Calculated properties

Crystal  Symmetry  System  Functional  Remark  Theoretical band gap [eV]  experiment
Sc₂CdO₄  P4̄2m  lattice parameters set to CdGa₂O₄ values  HSE06 hybrid DFT  -  4.32  -
Be3Hg5S6Se2  P3m1  -  r2SCAN+rVV10  -  0.00  -
NbGe₂  Fddd  -  HSE06 hybrid DFT  -  0.00  NbGe2 (phase not stated): band gap 0 eV (metallic, no gap)
SeO₂  Pmc2₁  uniaxial [010] strain of +3%  TASK  -  4.69  -
CdO  R3m  -  r2SCAN+rVV10  doubtful: the gap is so narrow that the bands may be crossed or inverted  0.05  CdO (Fm-3m): band gap 0.84 eV (100 K, thermoreflectance)
Pd₂ZrLa  P4/mmm  -  HSE06 hybrid DFT  -  0.00  -
ordered Mg₀.₂Cd₀.₈S  Imm2  -  DFT (PBEsol)  -  1.35  -
ZnRh₂Nb  Immm  -  PBEsol+DMFT  -  0.00  -
Pb₃CdTeSSe₂  Amm2  -  HSE06 hybrid DFT  -  0.00  -
antiperovskite Ca3SnO  Pm-3m  -4.5% uniaxial strain along [111], other dimensions held  r2SCAN0  -  1.15  -
Ti₂La₂GeO₉  C2/m  -  HISS  -  5.16  -
Ag3NbSeTe3  R3m  on the lattice of K3NbSeTe3  r2SCAN0  -  2.49  -
Pd₅Mn  P6̄2m  +6.75% shear deformation between [11̄00] and [112̄0]  vdW-DF2  not the ground state  0.00  -
CuLi₅O₄  C2/m  ε_biax = -1% in the (100) plane  PBEsol+DMFT  -  1.91  -
Al₂CuPt₂  P3m1  lattice parameters set to Ni₂CuAl₂ values  HSE12s  -  0.00  -
YRhC2  C2  -  HSE12+SOC  -  0.00  -
ordered Mg₀.₂₅Zn₀.₇₅Se₀.₂₅Te₀.₇₅  R3m  -  HLE17  -  2.09  -
In₂Sc₃Y₂N₇  R3m  -4.5% equibiaxial strain in (0001), other strain components zero  DD-PBE0  -  1.09  -
Au₂Pd₃Zr  Cmmm  ε_biax = -2% in the (001) plane  r2SCAN meta-GGA  -  0.00  -
c-BN  -  uniaxial [111] strain of +1.2%  HSE06 hybrid DFT  -  5.76  unstrained BN (zincblende, F-43m): band gap 6.4 eV (300 K, indirect)
In2Ga5AlP8  P3m1  -  MS0  -  1.25  -
wurtzite-kesterite SnZnAg₂S₄  -  -  DFT (PBEsol)  -  0.50  -
IrNb  P2/m  -  HISS  -  0.00  IrNb (phase not stated): band gap 0 eV (a metal, no gap)
LuSBr  Pmmn  lattice parameters set to TbSBr values  HSE06 hybrid DFT  -  4.01  -
VCsTe₃  C222₁  -  HSE06 hybrid DFT  -  0.00  -
AlZnCuY  R3m  -  HSE06 hybrid DFT  -  0.00  -
Nb3TeSe8  C2/m  -  rVV10  -  0.00  -
MoN₂  P6̄m2  -3% equibiaxial strain in (0001), other strain components zero  B1WC  -  1.84  -
NbRb₃SeTe₃  R3m  ε_biax = +2.4% in the (0001) plane  GW (G0W0 from r2SCAN)  -  2.74  -
Pb₂SrBr₅Cl  Cm  lattice parameters set to CaPb₂Br₅Cl values  SCAN+rVV10  -  3.65  -
ZnTiTeO6  P312  -  mTASK  -  3.46  -
AlAuS₂  P2/c  -  DD-PBE0  -  1.30  -